Calculated properties

Formula, Symmetry, System, Functional, Remark, Result, experimental value
Hf2Zr2SnS10, P-3m1, +0.75% biaxial strain in the (0001) plane, DFT-PBEsol, -, hole effective mass (harmonic mean over directions) 0.644 m_e, -
ordered Ga₀.₇₅Al₀.₂₅N, P3m1, -, DFT (LDA), -, hole effective mass (harmonic mean over directions) 0.622 m_e, -
orthorhombic gadolinium scandate, -, -0.8% uniaxial strain along [010], DFT-PBEsol, doubtful, hole effective mass (harmonic mean over directions) 1.029 m_e, -
Cs2TaNbO6, P4/mmm, -, DFT-PBE, doubtful, hole effective mass (harmonic mean over directions) 0.582 m_e, -
ordered MoTe₀.₅S₁.₅, Cm, +1% uniaxial strain along [001], PBE+D3(BJ), -, hole effective mass (harmonic mean over directions) 0.910 m_e; strain energy 0.976 meV atom⁻¹; tension-positive uniaxial stress 1.785 GPa, -
InGa₂AlO₆, Cm, -, optB88-vdW, doubtful, hole effective mass (harmonic mean over directions) 4.849 m_e, -
cadmium(II) sulfide, P6₃mc, -, DFT-PBE, -, hole effective mass (harmonic mean over directions) 0.306 m_e, "CdS (wurtzite, zincblende): hole mass 0.8 m_e (300 K)"
Cu2InAlO4, C2/m, -0.5% biaxial strain in the (001) plane, DFT-PBEsol, doubtful, hole effective mass (harmonic mean over directions) 3.228 m_e, -
Y2Si2O7, Fd-3m, at 6 GPa, DFT-PBEsol, -, hole effective mass (harmonic mean over directions) 1.433 m_e, -
Ba₃SrTa₂O₉, P3̄m1, +2% biaxial strain in the (11-20) plane, DFT-PBEsol, -, hole effective mass (harmonic mean over directions) 1.681 m_e; strain energy 6.277 meV atom⁻¹; mean in-plane stress (negative in compression) 3.322 GPa, -
Ta₃VN₄O₄, Cm, on the lattice of Ta3NbN4O4, DFT-PBEsol, doubtful, hole effective mass (harmonic mean over directions) 1.230 m_e, -
disilicon dinitride oxide, Cmc2₁, -, mBJ, -, hole effective mass (harmonic mean over directions) 2.774 m_e, -
InGa₂BN₄, P3m1, at 8 GPa, LAK, -, hole effective mass (harmonic mean over directions) 0.621 m_e, -
6H-SiC, P63mc, +1.5% biaxial strain in the (0001) plane, GFN1-xTB (tight binding), -, hole effective mass (harmonic mean over directions) 0.736 m_e; strain energy 7.586 meV atom⁻¹; mean in-plane stress (negative in compression) 7.007 GPa, "unstrained SiC (6H, P63mc): hole mass 1 m_e (single overall value)"
Cu₂GaAlO₄, P2/m, at 2.5 GPa, DFT-PBE, doubtful, hole effective mass (harmonic mean over directions) 1.102 m_e, -
elpasolite Cs2LiLaCl6, Fm-3m, +0.75% shear strain between [001] and [110], vdW-DF-cx, doubtful, hole effective mass (harmonic mean over directions) 1.801 m_e, -
ordered WS₀.₂₅Se₁.₇₅, P3m1, -, GLLB-SC, -, hole effective mass (harmonic mean over directions) 1.125 m_e, -
HfPtS₄, P2/m, +1.6% uniaxial strain along [001], DFT (LDA), doubtful, hole effective mass (harmonic mean over directions) 0.615 m_e, -
La₂NiO₄, Fmmm, "+2.4% biaxial strain in the (110) plane, other dimensions held", DFT-PBEsol, doubtful: the gap is so narrow that the bands may be inverted, hole effective mass (harmonic mean over directions) 0.443 m_e, -
zirconium(IV) nitride, I4̄3d, -, DFT-PBE, doubtful, hole effective mass (harmonic mean over directions) 1.268 m_e, -
delafossite copper(I) aluminate, R3̄m, -, DFT-PBE, doubtful, hole effective mass (harmonic mean over directions) 2.171 m_e, "hole mass 0.9 m_e (delafossite 3R, single crystal, in the basal plane, 300 K, ARPES)"
Zn5S3Se2, R3m, +4.5% shear strain between [0001] and [1-100], DFT-PBEsol, -, hole effective mass (harmonic mean over directions) 0.329 m_e; strain energy 3.474 meV atom⁻¹; shearing stress 1.208 GPa, -
ordered Cd₀.₅Zn₀.₅S, P4̄m2, -1% uniaxial strain along [110], GLLB-SC, -, hole effective mass (harmonic mean over directions) 0.396 m_e, -
Zn₃O₂S, Imm2, -, DFT-PBE, doubtful, hole effective mass (harmonic mean over directions) 0.299 m_e, -